Computed values

Within HSE, BaGa2GeSe6 in P1 is found to have a calculated band gap of 2.79 eV. Experimentally, BaGa2GeSe6 (R3) has a band gap of 2.81 eV.
Within r2SCAN+rVV10, LaTiGe in I4/mmm is found to have a calculated band gap of 0.00 eV.
K2BaTe2 in P-3m1 was studied in r2SCAN+rVV10, where its calculated band gap equals 2.72 eV.
Within HSE, Tl2CuPS4 in C222 is found to have a calculated band gap of 1.73 eV.
LiSiBO4 in Pc was studied in r²SCAN, where its calculated band gap equals 7.13 eV.
matlockite-type calcium fluoride bromide was studied in HSE, where its calculated band gap equals 6.59 eV.
Within DD-RSH-CAM with spin-orbit coupling, BiSCl (bismuth thiochloride) in R-3m is found to have a calculated band gap of 1.85 eV. Experiment gives BiSCl (Pnma) a band gap of 1.89 eV (experimental value quoted from Springer Materials).
SmSCl in Pmmn was studied in TASK (remark: 4f levels left out), where its calculated band gap equals 4.02 eV.